## BiSbSe3 (R3m, No. 160), nanosheet, 2 layers
DFT (PBE) results
theoretical smallest direct gap: 0.429 eV

## Ti2Ru3RhAl2 (I-4m2), neutral Ru-on-Rh antisite, 32-atom cell, from the pure elements
PET-OMat-S (machine-learned potential) results
formation energy: 0.78 eV

## ZrSiS(100) surface (P4/nmm, No. 129), 8.8 Å film
MS2 results
remark: doubtful: it includes the strain energy of another functional's geometry
surface energy: 1.78 J/m²

## Ta2Si (tantalum silicide) (I4/mcm, No. 140), neutral V_Si, 24-atom cell, Si-rich
DFT (PBE) results
remark: doubtful: it includes the strain energy of another functional's geometry
formation energy: 2.95 eV

## Al6Te2SSe3, Sb_Se (site 2 of 2) in a sheet, 1 in 9
PBE+D3 results
remark: doubtful
ionization potential: 4.97 eV

## full-Heusler Co2FeAl
DFT (PBEsol) results
remark: doubtful
density of states within about 0.2 eV of the Fermi level: 0.279 states/eV per atom
spin polarisation near the Fermi level: 56.82 %

## ordered Hf0.5Ti0.5N(001) surface (Pmmn, No. 59), 15.8 Å film
DFT-LDA results
remark: doubtful: it includes the strain energy of another functional's geometry
surface energy: 3.05 J/m²

## Y3TiO6 (yttrium titanium oxide) (P-62m, No. 189), P_O (next to 2 Ti), 5.56% P
DFT (PBEsol) results
density of states within about 0.4 eV of the Fermi level: 0.394 states/eV per atom
spin polarisation near the Fermi level: 35.95 %
net spin moment of the cell: 1.626 μB
largest spin moment on one atom: 0.357 μB

## TiZrTe4 (P2/m), sheet, 2 layers
rev-vdW-DF2 results
work function: 5.11 eV

## α-GaN(10-10) surface, 8.4 Å film
DFT (PBE) results
electron affinity: 4.17 eV
observed: electron affinity = 4.06 eV ((10-10) face, scanning tunnelling spectroscopy in vacuum)

## TiPtSi2 (titanium platinum silicide) (Pmc21, No. 26), (010) face, 6.6 Å film
DFT (PBE) results
surface energy: 1.47 J/m²

## Si (Ia-3)
DFT (PBE) results
volume: 18.5 Å³ per atom
observed: volume = 18.26 Å³/atom (diffraction)

## CaMgSi (calcium magnesium silicide) (Pnma, No. 62), (001) face, 12.4 Å film
HSE06 hybrid DFT results
remark: doubtful: the step to a band edge, which was taken from another method's bands, may not hold here
theoretical band gap: 0.48 eV
observed: bulk CaMgSi (Pnma): band gap = 0.26 eV (photoemission)

## Mo3B2 (molybdenum boride) (P4/mbm, No. 127), P_B, 1 in 12
r2SCAN meta-GGA results
substitution energy: 0.90 eV

## ordered Hg0.6Zn0.4Se0.2Te0.8(11-20) surface (R3m, No. 160), 4.4 Å film
DFT-LDA results
ionization potential: 5.39 eV

## rutile-type SiO2(001) surface, 5.4 Å film
DFT (PBE) results
theoretical band gap: 4.12 eV
observed: bulk SiO2 (P42/mnm): optical gap = 8.75 eV (single crystal, 290 K, optical absorption threshold)

## ScAlO3 (scandium aluminum oxide) (R3c, No. 161)
SevenNet-l3i5 (machine-learned potential) results
formation energy: -3.23 eV per atom

## SiC(11-20) surface (P3m1, No. 156), 9.3 Å film
DFT (PBEsol) results
theoretical band gap: 0.00 eV
observed: bulk SiC (phase not stated): band gap = 3.0 eV (indirect)

## ZrBr (zirconium bromide) (R-3m, No. 166), nanosheet, 2 layers
rev-vdW-DF2 results
cleavage energy: 0.32 J/m²

## ZnMn2Se4 (I41/amd), neutral Mn-on-Zn antisite, 28-atom cell
DFT (PBE) results
density of states within about 0.4 eV of the Fermi level: 0.479 states/eV per atom
spin polarisation near the Fermi level: 52.26 %
net spin moment of the cell: 36.58 μB
largest spin moment on one atom: 4.092 μB

## Ni2ZnCu (Fm-3m), (110) surface, 8.0 Å film
PET-OMat-S (machine-learned potential) results
surface energy: 1.67 J/m²

## theta-Al2O3(100) surface, 17.4 Å film
PBE0@PBE results
theoretical smallest direct gap: 7.003 eV
observed: bulk Al2O3 (R-3c): band gap = 9.0 eV

## ordered Ta0.5Nb0.5AsSb0.5P0.5 (Cm, No. 8)
PET-OMat-S (machine-learned potential) results
bulk modulus: 112 GPa

## LiAsSe2 (C2/m, No. 12), neutral V_Se (6-fold site), 32-atom cell, from the pure elements
r²SCAN+rVV10 results
formation energy: 1.05 eV